Calculated properties

When zircon-type lutetium orthovanadate is calculated with DFT-LDA, the heat of formation is -3.31 eV per atom.
We ran DFT (PBEsol) on orthorhombic TiBiO4 in Cmcm and found that its heat of formation is -2.00 eV per atom.
When orthorhombic Ru6Co6CuNi3 in Fmm2 is calculated with r2SCAN meta-GGA (remark: doubtful), the heat of formation is 0.14 eV per atom.
We ran DFT (PBEsol) on orthorhombic Hf3Zr5In2Bi2 in Imm2 and found that its heat of formation is -0.26 eV per atom.
When orthorhombic V6CrMo4In in Imm2 is calculated with HSE06 hybrid DFT, the heat of formation is 0.02 eV per atom.
When monoclinic Rb2CaZn2Se4 in C2/m is calculated with r2SCAN meta-GGA, the heat of formation is -1.39 eV per atom.
We ran HSE06 hybrid DFT on rhombohedral KTaO3 (KTO) in R-3 and found that its heat of formation is -2.73 eV per atom. In the lab, KTaO3 (perovskite, Pm-3m) shows a formation enthalpy of -1408 kJ/mol (powder, calorimetry).
When monoclinic Ba5Se2S2Te in Cm is calculated with r2SCAN meta-GGA, the heat of formation is -2.32 eV per atom.
We ran r2SCAN meta-GGA on monoclinic Mg2MnCdS2Te2 in Cm and found that its heat of formation is -1.03 eV per atom.
We ran SevenNet-l3i5+D3(BJ) (machine-learned potential) on Ga2Al2NP3 in P3m1 and found that its heat of formation is -0.43 eV per atom.
We ran MACE-MPA-0 (machine-learned potential) on orthorhombic BaSrSb2O7 in Amm2 and found that its heat of formation is -2.15 eV per atom.
When monoclinic RhAu3Cu4 in C2/m is calculated with DFT (PBEsol) (remark: doubtful: it relaxed to a cell whose proportions differ from the given one's by over 8%), the heat of formation is -0.02 eV per atom.